Calculated properties

At the GLLB-SC level, ordered ZrPtGe0.5Si0.5 in R3m shows a theoretical energy band gap of 1.6 eV.

At the TPSS level, ordered Na0.5Li0.5SrCl3 in R3 (remark: doubtful: it includes the strain energy of another functional's geometry) shows a ΔH_f of -2.2 eV per atom.

According to RS-DDH, Li4AgAu3Se4 in C2/m (using the Li4AgAu3S4 cell parameters) has a theoretical energy band gap of 1.9 eV.

According to r2SCAN+rVV10, La2BiSb in P4/mmm has a ΔH_f of -1.4 eV per atom.

At the DFT (r2SCAN) level, Ca5Se4Te in I4/m (-2% biaxial strain in the (001) plane) shows a cell volume per atom of 27 Å3/atom.

At the HSE06+D3(BJ) level, NdHI2 in P63/mmc (+0.75% shear strain between [11-20] and [0001]) shows a total magnetic moment per atom of 0.8 μ_B/atom.

At the revTPSS level, ordered LiTa0.5Nb0.5O3 in Amm2 ((001)-plane biaxial strain: +1%) shows a cell volume per atom of 14 Å3/atom.

At the hybrid DFT (HSE06) level, TaRe2MoP4 in P3m1 shows a ΔH_f of -0.5 eV per atom.

According to DFT (r2SCAN), rocksalt cadmium monoxide ((001) biaxial strain, ε_∥ = +2.4%, ε_⊥ = 0) has a lowest zone-centre optic mode frequency (negative when imaginary) of 201.5 cm⁻¹.

At the MACE-MPA-0 (machine-learned potential) level, LaScS2 in P4/mmm shows an isotropic shear modulus μ (Hill approximation) of 40.47 GPa, an aggregate Young's modulus Y (VRH) of 104.2 GPa, an elastic constant C11 of 133.5 GPa, an elastic constant C12 of 82.68 GPa, an elastic constant C13 of 27.93 GPa and an elastic constant C33 of 192.1 GPa.

According to MACE-MPA-0 (machine-learned potential), Ta2CrIr in P4/mmm (pressure: 16 GPa) has a cell volume per atom of 14 Å3/atom.

When Zn2VN3 (alloy, P63mc) is measured, the band gap is 2.15 eV (film, optical transmittance edge). According to MN12-SX, Zn2VN3 in Cmc21 (on the lattice of Zn2TaN3) has a theoretical energy band gap of 2.5 eV.